Computed values

Task: estimate the HSE06 result for NdS2 (P21/c) (remark: 4f levels left out).
Answer: calculated band gap 1.0 eV

Q: What does r2SCAN+U+rVV10 give for ZnNiSb2O5 (P2_1/c)?
A: The energy of formation is -1.4 eV/atom.

Q: What does r2SCAN+U give for V2B2O5 (P21/c)?
A: The energy of formation is -2.5 eV/atom.

Q: What does r2SCAN give for SrCoSb2S5 (P4/mbm)?
A: The energy of formation is -0.6 eV/atom.

Q: What does r2SCAN+rVV10 give for IrWSe5 (P-1)?
A: The energy of formation is -0.4 eV/atom.

Task: estimate the r2SCAN+U+rVV10 result for NiCoSnO5 (P-1).
Answer: volume 13 Å³/atom

Task: estimate the r2SCAN+rVV10 result for Cd4P2IBr (I-42m).
Answer: density 4.96 g/cm³, energy above competing phases 45 meV/atom and cohesive energy 2.30 eV/atom

Q: What does r2SCAN+U give for inverse spinel manganese ferrite (P4_122)?
A: The volume is 11 Å³/atom.
Experimentally, MnFe2O4 (Fd-3m) has a volume of 10.96 Å³/atom (diffraction).

Task: estimate the r2SCAN+rVV10 result for Co2BPSe6 (P-1).
Answer: energy of formation -0.3 eV/atom

Task: estimate the r2SCAN+U result for Mn2WO5 (P-1).
Answer: energy of formation -2.1 eV/atom

Q: What does r2SCAN+rVV10 give for Au2VSb (C2/m)?
A: The density is 11.64 g/cm³, the energy above competing phases is 323 meV/atom, the cohesive energy is 3.66 eV/atom and the states at Fermi level is 0.29 per eV per atom.

Task: estimate the r2SCAN result for KBa3CrTiRu2O12 (Cmme).
Answer: bulk modulus 173 GPa

Q: What does r2SCAN+U give for CoGaNbO6 (Pna2_1)?
A: The energy of formation is -2.0 eV/atom.

Q: What does r2SCAN give for Y2Co12P7 (P-6)?
A: The net moment is 0.4 μB/atom.
In the lab, Y2Co12P7 (P-6) shows a saturation moment per atom of 0.1762 μB (powder, 1.4 K, pulsed-field magnetisation up to 56 T).

Q: What does r2SCAN+U give for Fe2GaVO6 (R3)?
A: The bulk modulus is 222 GPa.

Task: estimate the r2SCAN result for Na2LiMnAs2 (Ibam).
Answer: energy of formation -0.6 eV/atom

Task: estimate the r2SCAN result for CrFe2NiB4 (Pmma).
Answer: bulk modulus 267 GPa

Q: What does r2SCAN+rVV10 give for the (100) surface of In12P10S3 (Cmc21)?
A: The surface energy is 0.6 J/m2.

Q: What does r2SCAN give for YGa3Ge (P21/m)?
A: The density is 5.97 g/cm³, the energy above competing phases is 18 meV/atom, the cohesive energy is 3.76 eV/atom and the states at Fermi level is 0.24 per eV per atom.

Q: What does r2SCAN+D4 give for a (0001)-oriented surface of Hf2SeBr2 (P6_3/mmc)?
A: The work function is 3.0 eV.

Q: What does r2SCAN+rVV10 give for BiSc3O6 (P2_1/m)?
A: The calculated band gap is 2.9 eV.

Q: What does r2SCAN+U give for a (110)-oriented surface of CuFe3O6 (Ia-3) (remark: may be polar)?
A: The surface energy is 1.2 J/m2.

Q: What does r2SCAN give for a (10-12)-oriented surface of 413 MAX phase AlTi4N3?
A: The work function is 3.3 eV.

Task: estimate the r2SCAN result for CuInGe2As4 (I-4).
Answer: net moment 0.0 μB/atom

Task: estimate the r2SCAN+rVV10 result for bismuth (R-3c).
Answer: volume 34 Å³/atom
Experiment gives Bi (R-3m) a volume of 35.07 Å³/atom (78 K, diffraction).

Task: estimate the r2SCAN result for SrZnGa2S5 (Pca2_1).
Answer: density 3.64 g/cm³, energy above competing phases 50 meV/atom and cohesive energy 3.88 eV/atom

Q: What does r2SCAN give for molybdenum monoxide (I4/mmm)?
A: The energy of formation is -1.3 eV/atom.

Task: estimate the r2SCAN result for CuMnFeO3 (P2_1/m).
Answer: energy of formation -1.5 eV/atom

Task: estimate the r2SCAN result for YFeScCrN4 (C2/m).
Answer: density 5.69 g/cm³, energy above competing phases 52 meV/atom and cohesive energy 5.68 eV/atom

Task: estimate the r2SCAN+rVV10 result for WMoO5 (P-1).
Answer: volume 11 Å³/atom

Task: estimate the HSE06 result for Cu5O4 (P-1).
Answer: calculated band gap 1.8 eV

Task: estimate the r2SCAN+U+rVV10 result for Cu3FeGaRh3O9 (P3m1).
Answer: bulk modulus 193 GPa